Q: What does r²SCAN+rVV10 give for SrSi₆N₈(010)/KHoS₂(0001)?
A: The work of separation is 0.213 J/m², the shortest distance across is 2.96 Å and the interface dipole is 1.75 eV.

Experiment gives MgMn2O4 (phase not stated) a saturation moment per atom of 0.029 μB (4.2 K, approximate).
Task: estimate the r²SCAN+rVV10 result for MgMn₂O₄ (magnesium manganite) [No. 141].
Answer: largest atomic moment 3.23 μB, magnetisation 0.00 T and lead of parallel spins over the best other order -73 meV per magnetic atom

Q: What does r²SCAN+rVV10 with HSE06 band edges give for a LaS(100)/WS₂(0001) stack (remark: this method failed a lab check: a barrier's change between two metals on one substrate)?
A: The electron barrier is 0.418 eV and the hole barrier is 1.09 eV.

Task: estimate the r²SCAN+rVV10 result for R32 Ni3S2(10-11) on Ccce AuSn4(010).
Answer: work of separation 0.865 J/m², shortest distance across 2.65 Å and contact potential 0.332 eV

Task: estimate the r²SCAN+rVV10 result for Mo₂GaC(0001)/SrMg₂Sb₂(0001).
Answer: shortest distance across 2.67 Å and interface dipole 1.88 eV

Task: estimate the r²SCAN+rVV10 with HSE06 band edges result for the KErS₂(101̄4)/cubic CdSe(110) heterointerface (remark: 4f levels left out).
Answer: valence offset (film less substrate) -0.413 eV and conduction offset (film less substrate) 1.40 eV

Q: What does r²SCAN+rVV10 with HSE06 band edges give for the MgCl₂(0001)/Na₂PtO₂(011) heterointerface, fit 2?
A: The valence offset (film less substrate) is -5.91 eV and the conduction offset (film less substrate) is -2.10 eV.

Task: estimate the r²SCAN+rVV10 result for Ti₂C(100)/BiOI(001) (remark: this method failed a lab check: work of separation).
Answer: work of separation 0.635 J/m²

Task: estimate the r²SCAN+rVV10 with HSE06 band edges result for the hexagonal BN(0001)/GaP(110) heterointerface.
Answer: valence offset (film less substrate) -1.30 eV and conduction offset (film less substrate) 2.01 eV

Task: estimate the r²SCAN+rVV10 with HSE06 band edges result for a NdSb(100)/cubic PbTiO₃(100) stack (remark: this method failed a lab check: a barrier's change between two metals on one substrate; 4f levels left out).
Answer: electron barrier 0.239 eV and hole barrier 2.47 eV

Q: What does a dielectric-dependent hybrid with spin–orbit coupling give for the LaInO₃–SrZrO₃ heterointerface (substrate: BaSn₀.₅Ti₀.₅O₃(001)) (remark: this method failed a lab check: barrier for electrons)?
A: The electron barrier from the first layer into the second is 0.344 eV.

Task: estimate the r²SCAN+rVV10 with HSE06 band edges result for R-3m RbLuO2(0001) on Pnna BiNbO4(010).
Answer: valence offset (film less substrate) 0.488 eV and conduction offset (film less substrate) 1.52 eV

Q: What does r²SCAN+rVV10 with HSE06 band edges give for the interface between Ag(111) and ZrO₂(001) (baddeleyite structure)?
A: The electron barrier is 1.13 eV.

When Al2O3 (R-3c) is measured, the band gap is 8.8 eV.
Q: What does an optimally tuned hybrid give for alpha-aluminum oxide [No. 167]?
A: The calculated band gap is 9.84 eV.

Q: What does HSE06 with spin–orbit coupling give for InAs/In0.25Ga0.75As0.375Sb0.625 on InAs(001)?
A: The electron barrier from the first layer into the second is 0.455 eV, the hole barrier from the first layer into the second is -0.441 eV, the calculated first layer's gap is 0.300 eV and the calculated second layer's gap is 0.313 eV.

Q: What does DFT-r2SCAN give for VSi [P213]?
A: The formation energy is -0.45 eV/atom.

Task: estimate the r²SCAN+rVV10 with HSE06 band edges result for I-4 Ni3P(110) on Fm-3m BaF2(110) (remark: this method failed a lab check: a barrier's change between two metals on one substrate).
Answer: electron barrier 3.57 eV and hole barrier 5.27 eV

Q: What does r²SCAN+rVV10 with HSE06 band edges give for a PtSe₂/MoS₂ heterobilayer (remark: this method failed a lab check: barrier for holes)?
A: The hole barrier from the lower sheet into the upper is -0.359 eV.

Task: estimate the r²SCAN+rVV10 result for KBr(100)/LiF(100).
Answer: work of separation 0.226 J/m², shortest distance across 2.81 Å and interface dipole 0.247 eV

In the lab, Au on HfO2 shows a Schottky barrier for electrons of 3.7 eV (ALD film on (100) Si, internal photoemission).
Task: estimate the r²SCAN+rVV10 with HSE06 band edges result for an Au(111)/ferroelectric orthorhombic HfO₂(100) stack, fit 4 (remark: this method failed a lab check: a barrier's change between two metals on one substrate).
Answer: electron barrier 2.06 eV and hole barrier 3.98 eV

Q: What does r²SCAN+rVV10 give for Cmcm Nb2B3(010) on P63mc CdS(10-10)?
A: The shortest distance across is 2.57 Å and the interface dipole is -0.508 eV.

Task: estimate the r²SCAN+rVV10 result for V(110)/MnBi(101̄0).
Answer: work of separation 2.98 J/m², shortest distance across 2.64 Å and contact potential 0.482 eV

Q: What does r²SCAN+rVV10 with HSE06 band edges give for P63/mmc AgCoO2(0001) on Pnma NdGaO3(110) (remark: 4f levels left out)?
A: The valence offset (film less substrate) is 1.57 eV and the conduction offset (film less substrate) is -1.31 eV.

Task: estimate the r²SCAN+rVV10 result for TaN(112̄0) (P6̄m2)/SiO₂(101) (I4̄2d).
Answer: shortest distance across 1.73 Å